crystal, symmetry, method, remark, highest Γ-point phonon frequency [cm⁻¹], experiment
orthorhombic NaTaO3, Pnma, r2SCAN meta-GGA, without LO-TO splitting, 948, -
Sr(N3)2, I4/mmm, r2SCAN meta-GGA, without LO-TO splitting, 2200, -
cubic Na₂O₂, Pa3̄, r²SCAN+rVV10, without LO-TO splitting, 892, "Na2O2 (P-62m): highest zone-centre phonon = 793 cm⁻¹ (powder, Raman spectroscopy)"
elpasolite LuLiCs₂Cl₆, -, r²SCAN+rVV10, without LO-TO splitting, 293, -
BaO, P4/nmm, r2SCAN meta-GGA, without LO-TO splitting, 299, BaO (Fm-3m): highest zone-centre phonon = 146 cm⁻¹ (infrared TO mode)
orthorhombic TlNiCsAs₂, Cmcm, r²SCAN+rVV10, without LO-TO splitting, 324, -
rhombohedral CdLaTlSe₃, R3m, r2SCAN meta-GGA, without LO-TO splitting, 194, -
trigonal ScZn₂KTe₄, P3̄m1, r2SCAN meta-GGA, without LO-TO splitting, 248, -
monoclinic TaBiSr₂O₆, C2/m, r2SCAN meta-GGA, without LO-TO splitting, 768, -
P4S, Amm2, r2SCAN meta-GGA, without LO-TO splitting, 480, -
tetragonal NbCu₂LiS₄, P4̄2m, r²SCAN+rVV10, without LO-TO splitting, 446, -
monoclinic Pb₃Br₄Cl₁₀, C2/m, r²SCAN+rVV10, without LO-TO splitting, 311, -